{"formula": "GeIBr2", "sg": "C2/m", "case": "at 8 GPa", "xc": "r2SCAN+D3(BJ)", "volume [Å³/atom]": 27.0}
{"formula": "Ba2Ca2Au4As3P", "sg": "Cm", "xc": "DFT-r2SCAN", "formation energy [eV/atom]": -1.04}
{"formula": "RbTaF3", "sg": "Pm-3m", "xc": "WC", "remark": "doubtful: a missing or small moment may come from starting with too little spin, or none", "density of states within about 0.4 eV of the Fermi level [states/eV per atom]": 0.944}
{"formula": "Ba2ScRuO6", "sg": "Fm-3m", "xc": "MACE-MPA-0 (machine-learned potential)", "remark": "not the ground state; without LO-TO splitting", "highest zone-center phonon [cm-1]": 718}
{"formula": "aluminium nitride", "xc": "DFT-r2SCAN", "lowest optical phonon at the zone centre (negative if imaginary) [cm⁻¹]": 249.5, "mean lattice thermal conductivity at 300 K [W/(m K)]": 332.8, "lattice thermal conductivity across the c axis at 300 K [W/(m K)]": 344.8, "lattice thermal conductivity along the c axis at 300 K [W/(m K)]": 308.9, "mean lattice thermal conductivity at 300 K with a single isotope of each element [W/(m K)]": 333.2, "expt.": "thermal conductivity = 180 W/(m K) (substrate ceramic), thermal conductivity = 2.85 W/(cm K) (2H), thermal conductivity = 2.5 W/(cm K), or 250 W/(m K) (single crystal, 300 K, grown by sublimation)"}
{"formula": "LaMnSbO6", "sg": "P312", "xc": "DFT-PBEsol", "elastic constant C44 [GPa]": 58.82, "largest spin moment on one atom [μB]": 2.511, "Poisson's ratio (Hill average)": 0.329, "longitudinal speed of sound in a polycrystal [km/s]": 6.218, "transverse speed of sound in a polycrystal [km/s]": 3.142, "elastic Debye temperature [K]": 445.3}
{"formula": "BeZnSe2", "sg": "P3m1", "case": "-4.5% uniaxial deformation along [0001], cell otherwise fixed", "xc": "PET-MAD-S 1.6 (machine-learned potential)", "energy relative to the unstrained cell [meV/atom]": 20.70, "uniaxial stress, positive in tension [GPa]": -7.631}
{"formula": "Ba2Ni2Pt", "sg": "P-3m1", "xc": "DFT-HSE06", "bulk modulus [GPa]": 31}
{"formula": "YNi3Zn2", "sg": "P6/mmm", "xc": "HISS", "volume [Å³/atom]": 14.5}
{"formula": "Ti4CuZn", "sg": "P4/mmm", "xc": "r2SCAN+D3(BJ)", "volume [Å³/atom]": 15.3}
{"formula": "CsK2Au3", "sg": "P4/mmm", "xc": "rSCAN", "remark": "doubtful: the gap is so narrow that the bands may be inverted", "electron effective mass [m_e]": 0.26}
{"formula": "AgCuZnSiSe4", "sg": "I-4", "xc": "PET-OMat-S (machine-learned potential)", "volume [Å³/atom]": 23.4}
{"formula": "BaSr2In4O9", "sg": "R32", "xc": "DFT-PBEsol", "lowest optical phonon at the zone centre (negative if imaginary) [cm⁻¹]": 34.82, "mean electronic relative permittivity": 4.617, "long-wavelength refractive index (mean over directions)": 2.149}
{"formula": "CsRb2K3TeS2Se3", "sg": "P1", "xc": "PET-MAD-S 1.6 (machine-learned potential)", "formation energy [eV/atom]": -1.11}
{"formula": "Pt3Mg", "sg": "Cmmm", "xc": "HSEsol+SOC", "volume [Å³/atom]": 14.8, "expt.": "Pt3Mg (P4/mmm): volume = 14.00 Å³/atom (diffraction)"}
{"formula": "SrAg2Sn2", "sg": "I4/mmm", "xc": "TM", "formation energy [eV/atom]": -0.39}
{"formula": "Ti2RuZn", "sg": "P4/mmm", "case": "[001] axis strained uniaxially by +2%", "xc": "DFT-HSE06", "lowest optical phonon at the zone centre (negative if imaginary) [cm⁻¹]": 152.8}
{"formula": "Mg2ZrRh4Ge", "sg": "P4/mmm", "xc": "DFT-PBEsol", "calculated band gap [eV]": 0.00}
{"formula": "In2BiP", "sg": "P-4m2", "xc": "DFT-PBEsol", "volume [Å³/atom]": 31.2}
{"formula": "Sc3AgZn3Si2", "sg": "P-62m", "xc": "DFT-PBEsol", "volume [Å³/atom]": 16.5}
{"formula": "LuNiF6", "sg": "R-3", "case": "on the lattice of LuRhF6", "xc": "DFT-PBEsol", "magnetic moment [μB/atom]": 0.12}
{"formula": "GaAl2Sb3", "sg": "Imm2", "xc": "r2SCAN+SOC", "calculated smallest direct gap [eV]": 1.171}
{"formula": "ScYAl2N4", "sg": "P2/m", "xc": "DFT-HSE06", "calculated smallest direct gap [eV]": 1.785}
{"formula": "Hf4PdAl", "sg": "I422", "xc": "DFT-PBEsol", "remark": "without LO-TO splitting", "highest zone-center phonon [cm-1]": 363}